Calculated properties

According to r2SCANh, YPtSb (F-43m) has a theoretical band gap of 0.93 eV. When YPtSb (F-43m) is measured, the band gap is 0.16 eV (high-temperature resistivity).
At the HSE06 hybrid DFT level, B1 SrS (r2SCAN+rVV10 optimized structure) shows a theoretical band gap of 3.45 eV. Experimentally, SrS (Fm-3m) has a band gap of 4.1 eV.
According to B3LYP, Cs2AgF4 (Cmce) has a theoretical band gap of 2.78 eV. Experiment gives Cs2AgF4 (phase not stated) an optical gap of 2.2 eV (charge-transfer absorption, optical absorption).
According to DD-RSH-CAM with spin-orbit coupling, pyrochlore Y2Ti2O7 (Fd-3m) (geometry optimized with r2SCAN) has a theoretical band gap of 5.66 eV.
At the DD-RSH-CAM with spin-orbit coupling level, Cu2CdSiS4 (Pmn21) (on the r2SCAN structure) shows a theoretical band gap of 3.00 eV. As measured, it has a band gap of 2.45 eV (wurtz-stannite, 300 K, indirect).
At the G₀W₀@r2SCAN+U level, TiOBr (Pmmn) (on the r2SCAN+U+rVV10 structure) shows a theoretical band gap of 2.07 eV. In the lab, TiOBr (Pmmn) shows a band gap of 1.65 eV (bulk).
According to HSE06 hybrid DFT, hauerite (MnS2) (Pa-3) has a theoretical band gap of 2.34 eV. In the lab, it shows a band gap of 2.0 eV (approximate value quoted from Zhou et al.).
According to G₀W₀@r2SCAN, plus r2SCAN's shift by spin-orbit coupling, K2PdSe10 (Pbam) (on the r2SCAN+rVV10 structure) has a theoretical band gap of 1.77 eV.